DFT results

When beta-GaAlO₃ (-1.6% uniaxial strain along [100]) is calculated with PBE+D3(BJ), the calculated energy gap is 3.42 eV. Measurements on GaAlO3 (alloy, R-3c) find a band gap of 6.45 eV (film, XPS energy-loss onset).
When cuprite (Cu₂O) (+4.5% shear strain between [001] and [110]) is calculated with hybrid DFT (HSE06), the calculated energy gap is 1.91 eV. When unstrained Cu2O (Pn-3m) is measured, the band gap is 2.1 eV (298 K).
When HgPSe2 (R-3m) is calculated with PW91, the calculated energy gap is 0.00 eV.
When Ga3AlP2As2 (Pm) (-1.6% biaxial strain in the (001) plane) is calculated with GLLB-SC, the calculated energy gap is 1.79 eV.
When LiBS₂ (R3m) is calculated with DFT-LDA, the calculated energy gap is 0.94 eV.
When CsCl-type CsI (-3.6% biaxial strain in the (110) plane) is calculated with HSE06@PBE, the calculated energy gap is 4.60 eV. In the lab, unstrained CsI (Pm-3m) shows a band gap of 6.2 eV.
When YScTaNbO8 (P2) is calculated with LAK, the calculated energy gap is 4.27 eV.
When Mo2SSeTe2 (P3m1) (-1.5% biaxial strain in the (0001) plane) is calculated with HSE06@PBE, the calculated energy gap is 0.69 eV.
When BaAl2ZrO6 (R32) is calculated with LAK, the calculated energy gap is 3.52 eV.
When normal spinel MgIn₂O₄ is calculated with HSE06@PBE, the calculated energy gap is 3.25 eV.
We ran PBE0@PBE on GeSi₂N₄ (Imma) and found that its calculated energy gap is 3.88 eV.
When ordered In₀.₇₅Al₀.₂₅N (Cm) (-1.5% biaxial strain in the (001) plane) is calculated with HSE06@PBE, the calculated energy gap is 1.38 eV.
When a 2D sheet of GeSe (+1.5% uniaxial strain along a shortest lattice vector) is calculated with HSE06@PBE, the calculated energy gap is 1.27 eV.
We ran hybrid DFT (HSE06) on Ge₁₁Si₃ (Cm) and found that its calculated energy gap is 0.98 eV.
When Zn3GeO4 (R3m) (+0.5% biaxial strain in the (0001) plane) is calculated with vdW-DF2 (remark: doubtful: the gap is so narrow that the bands may be crossed or inverted), the calculated energy gap is 0.11 eV.
We ran GW (G0W0 from PBE) on ordered Cd₀.₅Zn₀.₅S₀.₇₅Se₀.₂₅ (P3m1) and found that its calculated energy gap is 1.59 eV.
When Si5GeN8 (Pm) is calculated with HSE06@PBE, the calculated energy gap is 5.50 eV.
When In3ScO6 (R3) (on the lattice of In3GaO6) is calculated with BLYP, the calculated energy gap is 2.54 eV.
We ran r2SCAN+D3(BJ) on KLiSe (P4/nmm) (-0.8% uniaxial strain along [100]) and found that its calculated energy gap is 3.34 eV.
We ran HSE06@PBE on ZrS₂ (P-3m1) (-0.75% biaxial strain in the (0001) plane) and found that its calculated energy gap is 1.53 eV. When unstrained ZrS2 (1T octahedral layered, P-3m1) is measured, the band gap is 1.68 eV.
We ran rev-vdW-DF2 on HgZnTe2 (Pmn21) and found that its calculated energy gap is 0.85 eV.
When WAsI (Pm) is calculated with rev-vdW-DF2, the calculated energy gap is 0.00 eV.
When ordered Ge₀.₅Sn₀.₅Ta₂C₂ (P3m1) (+1.12% shear strain between [11-20] and [1-100]) is calculated with DFT (PBEsol), the calculated energy gap is 0.00 eV.
When CO₂ (P4₂/mnm) is calculated with HSE06@PBE, the calculated energy gap is 1.92 eV.
When MnFeCo₃Ni₃ (P4mm) (+4.5% uniaxial strain along [001]) is calculated with DFT (r2SCAN), the calculated energy gap is 0.00 eV.
When ordered CoGe₀.₂₅Si₀.₇₅ (R3) (at 4.5 GPa) is calculated with DFT (PBE), the calculated energy gap is 0.00 eV.
When 2H-WSe₂ (P6₃/mmc) is calculated with hybrid DFT (HSE06), the calculated energy gap is 1.43 eV. Measurements on it find a band gap of 1.2 eV (2H, bulk, indirect).
We ran DFT (r2SCAN) on RuIrCo (Imm2) and found that its calculated energy gap is 0.00 eV.
When BaH2 (Pnma) is calculated with PBEsol+D3(BJ), the calculated energy gap is 2.54 eV.
When Na₂HCl (R-3m) (-0.5% biaxial strain in the (10-10) plane) is calculated with PBEsol+D3(BJ), the calculated energy gap is 4.02 eV.
We ran HSE06@PBE on AlB2N3 (Cmc21) (at 12 GPa) and found that its calculated energy gap is 5.77 eV.
We ran RPBE on Mg3Pb3S4Se2 (Cm) and found that its calculated energy gap is 1.00 eV.